DFT results

Compound, Space group, Case, experiment, Functional, Remark, Volume [Å3/atom]
AgC₂ZnZr, I-4m2, at 3 GPa, -, DFT (r2SCAN), -, 18.4
GeHgIr₄Mn₂, R-3m, +3% biaxial strain in the (0001) plane, -, PET-OMat-S (machine-learned potential), -, 15.5
CGeSi₄, P3m1, -, -, GFN1-xTB (tight binding), -, 18.6
chalcopyrite silver aluminium selenide, -, -, volume = 23.83 Å³/atom (diffraction), PET-OMAD-S (machine-learned potential), -, 24.1
Pb2HfTiO6, P4/mmm, at 4 GPa, -, WC, -, 12.9
tungsten(VI) oxide, P-42₁m, +2% biaxial strain in the (001) plane, unstrained WO3 (P21/c): volume = 13.22 Å³/atom (diffraction), PET-OMat-S (machine-learned potential), doubtful, 14.8
Gd2CdO4, I4/mmm, at 4 GPa, -, DFT-PBEsol, -, 13.6
barium monosilicide, Cmcm, -, volume = 30.97 Å³/atom (diffraction), DFT-PBE, -, 31.9